Calculated properties

- Cd4Sr4SiGe3 [I4mm]: SevenNet-0 (machine-learned potential) atomic volume 26.8 A^3/atom
- LiBaN [I4mm]: HSE06 atomic volume 19.2 A^3/atom
- Sc4Se3SCl4 [Fmm2], -1% biaxial strain in the (001) plane: HSE06+D3(BJ) atomic volume 23.0 A^3/atom
- Zn4BeS4Te [R3m], -1.2% strain applied along the [11-20] axis: PET-MAD-S 1.6 (machine-learned potential) atomic volume 20.1 A^3/atom
- NbNaO2 [R3m]: MACE-MPA-0 (machine-learned potential) atomic volume 11.5 A^3/atom; vs measured: NbNaO2 (P63/mmc): volume = 11.01 Å³/atom (diffraction)
- CdFrCl3 [P63/mmc]: r2SCAN-L atomic volume 30.7 A^3/atom
- Ga2IrRuY [I-4m2]: PET-OMat-S (machine-learned potential) atomic volume 18.2 A^3/atom
- Li2KSb [Fm-3m]: PBEsol atomic volume 22.6 A^3/atom
- NbAl [P213]: optPBE-vdW atomic volume 17.6 A^3/atom
- ordered InAs0.25Sb0.75 [Pmm2], under biaxial strain of -2% in the (001) plane: PET-OMat-S (machine-learned potential) atomic volume 34.1 A^3/atom
- AuSnSb2 [Cmmm], at 1 GPa: HSE06 atomic volume 25.3 A^3/atom
- HCoO2 [P21]: rVV10 (remark: doubtful: it relaxed to a cell whose proportions differ from the given one's by over 8%) atomic volume 8.3 A^3/atom; vs measured: HCoO2 (P63/mmc): volume = 7.77 Å³/atom (diffraction)